First-principles data

ordered MoS1.5Te0.25Se0.25, nanosheet / RPBE (remark: doubtful: it includes the strain energy of another functional's geometry) / enthalpy of mixing from the two-dimensional end members Mo2S3Se and Mo2S3Te of the same structure type: -0.832 meV atom⁻¹
xenotime-type ScAsO4 / DFT (LDA) (remark: doubtful: it includes the strain energy of another functional's geometry) / ΔH_f: -2.5 eV atom⁻¹
theta-TaN / optB86b-vdW (remark: doubtful: it includes the strain energy of another functional's geometry) / ΔH_f: -1.4 eV atom⁻¹ [expt.: TaN (phase not stated): formation enthalpy = -252.3 kJ/mol (298 K)]
ordered SnSe0.25S0.75 (space group Pm-3m, No. 221) / DFT (LDA) / ΔH_f: -0.4 eV atom⁻¹
ordered Hf0.75Ti0.25C (space group C2/m, No. 12), neutral vacant Hf site (Va_{Hf}) (site 1 of 2), 32-atom cell, from the pure elements / DFT-PBEsol / E_f: 9.6 eV
CaGaGeH (space group P3m1, No. 156), (11-20) surface plane, 8.3 Å film / LAK / conduction band minimum below the vacuum level: 3.5 eV
C15 HfFe2 / DFT-PBE / a-axis length: 6.992 Å [expt.: a = 7.028 Å (C15, 298 K)]
Sb2Te3 (space group R-3m), sheet, 3 layers / PBE+D3(BJ) / calculated band-gap energy: 0.3 eV [expt.: bulk Sb2Te3 (R-3m): band gap = 0.3 eV (300 K)]
BiSbO4 (space group Cmmm, No. 65), (0 1 0) surface plane, 7.4 Å film / PBE+D4 / calculated minimum vertical band gap: 1.959 eV
ordered Mg0.5Zn0.5S0.5Se0.5 (space group P3m1, No. 156), (11-20) surface plane, 10.0 Å film / DFT-r2SCAN / specific surface energy: 0.5 J m⁻²
MnHg2S3 (space group I-4m2, No. 119), Tl incorporated on the Hg sublattice (Tl_{Hg}), 1 in 8 / PBE+U (remark: doubtful) / M_tot per cell: 0.036 Bohr magnetons / highest spin moment of any atom: 4.427 Bohr magnetons
tetragonal CsO2 (space group I4/mmm, No. 139), (1 0 0) surface plane, 11.2 Å film / DFT-r2SCAN / electron work function: 3.9 eV
YbTlSSe (space group R3m, No. 160), neutral Yb antisite on the Tl site (Yb_{Tl}), 28-atom cell / DFT-r2SCAN / D(E) averaged from about 0.4 eV below to about 0.4 eV above E_F: 1.273 states/eV per atom
TiSiC2 (space group R3m), neutral Ti vacancy, 28-atom cell / DFT-PBE / average outward displacement of the defect's nearest neighbors: 0.071 Å / maximum displacement of a host atom from its unrelaxed position: 0.209 Å
TaW2Mo2N5 (space group P-6m2), neutral N vacancy (next to 6 W), 40-atom cell, from the pure elements / DFT-PBEsol (remark: doubtful: it includes the strain energy of another functional's geometry) / E_f: 0.7 eV
ordered In0.5Ga0.5P0.5As0.5 (space group R3m, No. 160), (11-20) surface plane, 4.0 Å film / WC / conduction band minimum below the vacuum level: 3.5 eV
CaCo2P2 (space group I4/mmm, No. 139) / DFT-PBE / a-axis length: 3.862 Å / length of lattice vector c: 9.594 Å / density ρ: 5.103 g/cm3 / ⟨d_NN⟩: 2.395 Å / separation of the closest pair of atoms: 2.241 Å [expt.: a = 3.858, c = 9.593 Å]
Ga3P2As (space group P3m1, No. 156), (11-20) surface plane, 5.8 Å film / HSE06@PBE / calculated band-gap energy: 0.9 eV
YScO3 (space group R-3) / B3LYP / calculated band-gap energy: 6.5 eV [expt.: YScO3 (phase not stated): band gap = 5.8 eV (film, co-sputtered on Ge)]
TiSi (space group Cmmm), (100) surface, 5.4 Å film / DFT-PBE / electron work function: 3.9 eV
Mn3FeTe4 (space group P-3m1, No. 164) / SevenNet-0 (machine-learned potential) / B_0: 48 GPa
C, nanosheet, under +2% of biaxial strain in its plane / DFT (LDA) (remark: doubtful) / electron work function: 4.7 eV
CoCl2, Li incorporated on the Co sublattice (Li_{Co}) in a sheet, 8.33% Li / DFT-PBEsol / out-of-plane distance between the outermost atoms: 2.750 Å / mean distance between the dopant and its 6 nearest neighbours: 2.468 Å / ΔA_atom/A_atom: -0.238 %
Cs3La3Si2I4 (space group Cc, No. 9), neutral vacant I site (Va_{I}) (site 2 of 4), 24-atom cell / AM05 / M_tot per cell: 1 Bohr magnetons / highest spin moment of any atom: 0.434 Bohr magnetons
InGa2N3 (space group Cmc21), (100) surface, 9.9 Å film / HSE06@PBE / calculated minimum vertical band gap: 2.347 eV
CoAl, (100) film, about 8 Å thick (on the ordered crystal's own axes), with Ge for the outermost Al / DFT-PBE / ⟨d_NN⟩: 2.440 Å / out-of-plane distance between the outermost atoms: 6.860 Å / minimum distance d_min from a substitution site to any atom in the rest of the slab: 2.456 Å
Tl3VSe2S2 (space group Fmm2, No. 42) / DFT-PBEsol / nearest-neighbor distance averaged over S atoms: 2.136 Å
AlSb (space group I-4m2, No. 119), Sn incorporated on the Al sublattice (Sn_{Al}), under -1.5% of biaxial strain in the (001) plane, 12.5% Sn / DFT (LDA) / calculated energy separation between the highest filled and lowest empty states: 0.000 eV
Ag2Cu2Al (space group R3m, No. 160), (11-20) surface plane, 4.2 Å film / DFT-r2SCAN (remark: doubtful: it includes the strain energy of another functional's geometry) / specific surface energy: 1.2 J m⁻²
NiSb2 (space group Pnnm, No. 58) / PET-MAD-S 1.6 (machine-learned potential) / volume: 21 A^3/atom [expt.: volume = 19.00 Å³/atom (diffraction)]
rock-salt ScSb (space group Fm-3m, No. 225), (0 0 1) surface plane, 5.9 Å film / WC (remark: doubtful: it includes the strain energy of another functional's geometry) / specific surface energy: 0.6 J m⁻²
TaWS2Se2 (space group P3m1, No. 156), Br incorporated on the Se sublattice (Br_{Se}) (next to 3 W), 1 in 8 / PBE+D3(BJ) (remark: doubtful: the average over energy may be far from the value at the Fermi level itself, and can even change the other way) / D(E) averaged from about 0.4 eV below to about 0.4 eV above E_F: 0.388 states/eV per atom